DFT results

With r2SCAN meta-GGA, we obtain for ordered Cd₀.₇₅Hg₀.₂₅Te in Amm2, #38 an average volume per atom of 35 A^3/atom. With MACE-MPA-0 (machine-learned potential), we obtain for Ag₂PdSe in Cmcm, #63 an average volume per atom of 19 A^3/atom. With PET-OMat-S (machine-learned potential), we obtain for Al₆Co₅Pt in Cmmm, #65 an average volume per atom of 12 A^3/atom. Calculations on Nb₃Te in Pm3̄n, #223 with GGA-PBEsol yield an average volume per atom of 18 A^3/atom. Calculations on Ti2ZrSe2Te4 in P3m1 (-1.6% biaxial strain in the (0001) plane) with r2SCAN+rVV10 yield an average volume per atom of 27 A^3/atom. Calculations on R-Nb2O5 in C2/m (-0.75% biaxial strain in the (100) plane) with GGA-PBEsol yield an average volume per atom of 14 A^3/atom. When unstrained Nb2O5 (C2/m) is measured, the volume is 14.64 Å³/atom (diffraction). Calculations on AlFS in P2₁/m, #11 with r2SCAN+D3(BJ) yield an average volume per atom of 19 A^3/atom. With r2SCAN meta-GGA, we obtain for AgCu₂Ru₅ in Cm, #8 an average volume per atom of 14 A^3/atom. Calculations on ordered W₀.₂₅Mo₀.₇₅S₀.₂₅Se₁.₇₅ in Pm, #6 with rev-vdW-DF2 yield an average volume per atom of 20 A^3/atom. With r2SCAN meta-GGA, we obtain for AsW in Pnma, #62 (+2% (001) biaxial strain) an average volume per atom of 17 A^3/atom. With PBEsol+D3(BJ)-ATM, we obtain for Sr3Ta2TiO9 in P-3m1 (-2.4% uniaxial strain along [11-20]) an average volume per atom of 12 A^3/atom. Calculations on Hg4STe3 in P-43m (-0.75% biaxial strain in the (001) plane) with r2SCAN meta-GGA yield an average volume per atom of 33 A^3/atom. Calculations on Mn2O3 in R-3 (-2% biaxial strain in the (0001) plane) with SevenNet-l3i5 (machine-learned potential) (remark: doubtful) yield an average volume per atom of 10 A^3/atom. Experiment gives unstrained Mn2O3 (R-3) a volume of 9.87 Å³/atom (diffraction). Calculations on CaP₂SnSr in Cmc2₁, #36 with PET-MAD-S 1.6 (machine-learned potential) yield an average volume per atom of 27 A^3/atom. Calculations on NiMoF6 in R-3 (+1.2% uniaxial strain along [0001]) with MACE-MPA-0 (machine-learned potential) yield an average volume per atom of 14 A^3/atom. Calculations on Li₂PtH₆ (lithium hexahydridoplatinate(IV)) in Fm3̄m, #225 with MACE-MPA-0+D3(BJ) (machine-learned potential) yield an average volume per atom of 8 A^3/atom. Calculations on S₄TeTl₂ in C2/m, #12 with r2SCAN+D3(BJ) yield an average volume per atom of 27 A^3/atom. With PET-OMAD-S+D3(BJ) (machine-learned potential), we obtain for As₅S₃SbSe₆ in Cm, #8 ([100] axis strained uniaxially by -3%) an average volume per atom of 21 A^3/atom. With PET-MAD-S 1.6 (machine-learned potential), we obtain for Al₄As₁₀Ga₂InSc₃ in C2, #5 an average volume per atom of 25 A^3/atom. With r2SCAN meta-GGA, we obtain for ordered CuGaS₀.₅Te₁.₅ in P1, #1 (P1 ordering, 50% unlike pairs) an average volume per atom of 25 A^3/atom. With r2SCAN+SOC, we obtain for Sc3In5 in Cmmm an average volume per atom of 22 A^3/atom. Calculations on Au₂CoFe₄Pd in I4/mmm, #139 with GGA-PBEsol yield an average volume per atom of 13 A^3/atom. With GGA-PBEsol, we obtain for Zn2VSe4 in I-4 an average volume per atom of 23 A^3/atom. With GGA-PBEsol, we obtain for MnCu2Zn in P4/mmm an average volume per atom of 12 A^3/atom.